Simulation summary

* IrO2 in Pa-3: r2SCAN density of states within about 0.4 eV of the Fermi level 0.611 states/eV per atom
* CaSi₂ in I4₁/amd: optB86b-vdW density of states within about 0.4 eV of the Fermi level 0.286 states/eV per atom
* YCuP in P6̄m2, (112̄0) face, 5.8 Å film: r2SCAN work function 3.78 eV
* SrNi₄P₂ in P4₂/mnm, (001) face, 5.2 Å film: r2SCAN calculated band gap 0.00 eV
* wolframite-type NiMoO₄: r2SCAN (remark: not the ground state) largest spin moment on one atom 1.649 μB [measured: NiMoO4 (C2/m): ordered moment 1.62 μB (for Ni, 1.5 K, neutron powder diffraction)]
* Na2NiO2 in Cmc21, Ga substituting for Ni, 1 in 6: EV93 calculated widest gap near the Fermi level 0.668 eV, calculated gap between filled and empty levels 0.000 eV
* Zr₄Sb₂AsP in P3̄m1, neutral Va_{Sb} defect, 32-atom cell: r2SCAN density of states within about 0.4 eV of the Fermi level 0.393 states/eV per atom
* Cs2PbBr4 in C2/m: TASK hole mass (harmonic mean over directions) 2.323 m_e
* NaGe6 in Cmcm: MACE-MPA-0 (machine-learned potential) volume 22.6 Å³/atom
* LaFe₃B₄O₁₂ in R32, neutral Va_{Fe} defect, 40-atom cell: r2SCAN (remark: not the ground state) mean outward shift of the defect site's first shell of neighbours 0.199 Å, largest shift of a host atom 0.344 Å
* Mg2SiO4 in P-3m1, Bi substituting for Mg (site 2 of 2), 1 in 12: HSE06 lattice constant c 4.851 Å, mean distance from the doped site to its 6 nearest neighbours 2.425 Å, change in volume per atom 6.896 %
* CaVB₄ in P6/mmm, (112̄0) face, 9.1 Å film: PBEsol density of states within about 0.2 eV of the Fermi level 0.349 states/eV per atom
* Li₂Sc₂Ti₃RuO₁₂ in P1: r2SCAN volume 10.3 Å³/atom
* Mg₂La₃Ag in C2/m: TASK density of states within about 0.4 eV of the Fermi level 0.791 states/eV per atom
* PbSn2S2Se in P21, neutral Sn vacancy, 24-atom cell: PBEsol calculated gap between filled and empty levels 0.000 eV
* La₂RuAlO₆ in R3̄, (112̄0) face, 5.5 Å film: r²SCAN+D3(BJ)-ATM electron affinity 3.40 eV
* MnFe4PtNi4 in P4mm: BEEF-vdW (remark: doubtful: it includes the strain energy of another functional's geometry) formation energy -0.02 eV/atom
* Zr₂MoSi₂ in P4/mbm: HISS calculated band gap 0.00 eV
* BiSe₂ in C2/m, two-dimensional structure, 2 layers: HSEsol+SOC ionization potential 5.29 eV
* MgLaSi₂ in I4₁/amd: HSE06 calculated band gap 0.00 eV
* LiFeN in Pmn2₁, (100) face, 5.7 Å film: PBEsol mean distance to the nearest neighbour 1.848 Å, distance between the film's outermost nuclei 4.778 Å, shortest distance between two atoms 1.779 Å
* CdZnS₂ in P4̄m2, (100) face, 17.7 Å film: LDA ionization potential 5.97 eV
* rock-salt CaO in Fm-3m, Sr substituting for Ca, 1 in 27: r2SCAN lattice constant a 4.810 Å, mean distance from the doped site to its 6 nearest neighbours 2.476 Å, change in volume per atom 0.934 %
* BeHg2Te3 in P1, Cd substituting for Hg (site 2 of 4), 1 in 8: Hartree-Fock calculated widest gap near the Fermi level 6.394 eV, calculated gap between filled and empty levels 6.394 eV